We ran PET-MAD-S 1.6+D3(BJ) (machine-learned potential) on rock-salt ZnO (No. 225) (ε_biax = -0.5% in the (001) plane) and found that its strain energy Es is 0.388 meV atom⁻¹ and its avg. in-plane stress (+ = tension) is -1.316 GPa.
We ran MACE-MPA-0+D3(BJ) (machine-learned potential) on In2Zn2MgO6 (No. 160) (ε_biax = +1.6% in the (0001) plane) and found that its strain energy Es is 5.537 meV atom⁻¹ and its avg. in-plane stress (+ = tension) is 4.131 GPa.
We ran MACE-MPA-0 (machine-learned potential) on Cu3Co3FeMo (No. 115) and found that its Voigt–Reuss–Hill shear modulus is 77.95 GPa, its Hill Young's modulus EH is 202.9 GPa, its elastic modulus C11 is 236.1 GPa, its elastic modulus C12 is 140.5 GPa, its elastic modulus C13 is 137.5 GPa and its elastic modulus C33 is 231.2 GPa.
When VNa4O4 (No. 82) is calculated with PET-OMat-S (machine-learned potential), the atomic volume is 18 Å^3/atom.
Experimentally, unstrained AlSb (zincblende, F-43m) has a band gap of 1.6 eV (0 K). When wurtzite AlSb (No. 186) (ε_biax = +0.5% in the (11-20) plane) is calculated with GGA-PBE, the calculated band gap Eg is 0.9 eV.
When MnCoNi2B2 (Fmm2) is calculated with GGA-PBEsol, the atomic volume is 9 Å^3/atom.
When FeNi (P4/mmm) is measured, the volume is 11.49 Å³/atom (diffraction). When FeNi (No. 166) is calculated with vdW-DF2, the atomic volume is 12 Å^3/atom.
We ran GGA-PBE on CoErKS3 (No. 63) and found that its lattice parameter a is 3.901 Å, its lattice parameter b is 14.32 Å and its unit-cell edge length c is 10.37 Å.